Simulation summary

## ZrV2SSe5 (space group P3m1), -3.6% biaxial strain in the (0001) plane
DFT (LDA) results
magnetic moment: 0.01 μB/atom

## ordered Ti₀.₅Zr₀.₅N (space group No. 187), fixed HfZrN₂ cell
DFT (r2SCAN) results
magnetic moment: 0.19 μB/atom

## BaSrMn2O6 (space group P-6m2), +1.2% uniaxial strain along [1-100]
LDA+U results
remark: not the ground state
magnetic moment: 0.60 μB/atom

## Pb2CoZnO4 (space group P4/mmm)
DFT (PBE) results
magnetic moment: 0.25 μB/atom

## MnFe₂Ni₉ (space group No. 164)
DFT (r2SCAN) results
magnetic moment: 1.34 μB/atom

## AgCrSSe (space group No. 160), uniaxial strain ε = +1.5% along [0001]
PBEsol+U results
magnetic moment: 0.75 μB/atom

## CrCl3 (space group R-3), on the lattice of CrBr3
r²SCAN+rVV10 results
magnetic moment: 0.75 μB/atom
measured: unstrained CrCl3 (rhombohedral low-temperature phase, R-3): saturation moment per atom 0.75 μB (in a saturating field, 2 K, magnetization)

## MoCo₂ (space group No. 227)
DFT (PBEsol) results
magnetic moment: 0.38 μB/atom